tetragonal ZnLi2Cl4 [I-4]
functional: GGA-PBE
mean atomic volume: 23.9 Å^3/atom
experiment: ZnLi2Cl4 (Fd-3m): volume 19.77 Å³/atom (diffraction)

Ag2TaNbO6 [R3]
functional: r²SCANh
computed band-gap energy: 3.20 eV

LaP3O9 [C2221]
functional: r²SCAN
r2SCAN high-frequency relative permittivity: 2.65

Gd2CdS4 [Fd-3m]
functional: GGA-PBE
computed band-gap energy: 1.14 eV

orthorhombic LiBO2 [Cmc2_1]
functional: GGA-PBEsol
mass density: 2.15 g/cm^3
experiment: LiBO2 (P21/c): density 2.18 g/cm³

FeGaAs2 [I-42d]
functional: r²SCAN
mass density: 5.17 g/cm^3
atomization energy per atom: 3.42 eV/atom

monoclinic MnMgSrSb2 [C2]
functional: a test of r²SCAN's magnetic order (no splitting calculated)
HSE06 mean altermagnetic band splitting: 0.000 eV

orthorhombic Mn3KAsSe2 [Immm]
functional: r²SCAN+rVV10
mean atomic volume: 25.2 Å^3/atom

rhombohedral HgCaO2 [R-3m]
functional: HSE
computed band-gap energy: 3.90 eV

tetragonal MoSrBa2O6 [I4/m]
functional: r²SCAN
computed direct gap Eg^dir: 2.71 eV

Rb2HfO3 [Cmcm]
functional: r²SCAN
formation energy per atom: -2.70 eV/atom

tetragonal ZnCN2 [I-4m2]
functional: r²SCAN+rVV10
mass density: 3.42 g/cm^3
formation energy ΔEcp relative to the most competing phases: 5 meV atom⁻¹
atomization energy per atom: 4.91 eV/atom

tetragonal AgTlF6 [P4_2/m]
functional: r²SCAN
mean atomic volume: 12.4 Å^3/atom

tetragonal Sn2Mn [I4/mcm]
functional: r²SCAN+rVV10
mean atomic volume: 20.6 Å^3/atom
experiment: volume 19.94 Å³/atom (157 K, diffraction)

orthorhombic Bi2PbIr3Zr3 [Imm2]
functional: r²SCAN
mass density: 12.20 g/cm^3
formation energy ΔEcp relative to the most competing phases: 39 meV atom⁻¹
atomization energy per atom: 5.79 eV/atom
DOS at the Fermi level: 0.75 per eV per atom

Cr2VO5 [Cc], transition: Curie
functional: PBE force theorem, mean field
TC (MFA, magnetic force theorem): 425 K

monoclinic Ga2CdTe2Se2 [C2]
functional: r²SCAN
mass density: 5.35 g/cm^3
formation energy ΔEcp relative to the most competing phases: 10 meV atom⁻¹

monoclinic Sc2FeGd2Cl4 [Cc]
functional: r²SCAN
formation energy per atom: -1.54 eV/atom

B2O3-II
functional: GGA-PBE
net spin moment: 0.00 Bohr magnetons per atom

hexagonal AlTi5Sb3 [P6_3/mcm]
functional: r²SCAN
mean atomic volume: 17.9 Å^3/atom

tetragonal Ta4ScC5 [I4/m]
functional: GGA-PBE
mass density: 12.15 g/cm^3
atomization energy per atom: 8.28 eV/atom
DOS at the Fermi level: 0.25 per eV per atom

monoclinic Sn2Tl2S3 [C2/c]
functional: r²SCAN+rVV10
mass density: 6.46 g/cm^3
formation energy ΔEcp relative to the most competing phases: 6 meV atom⁻¹
atomization energy per atom: 3.46 eV/atom
experiment: Sn2Tl2S3 (monoclinic): density 6.54 g/cm³

Ba2CuZrO5 [P4/mmm]
functional: GGA-PBEsol
formation energy per atom: -2.59 eV/atom

tetragonal SrCs2I4 [I-42d]
functional: HSE
computed direct gap Eg^dir: 4.42 eV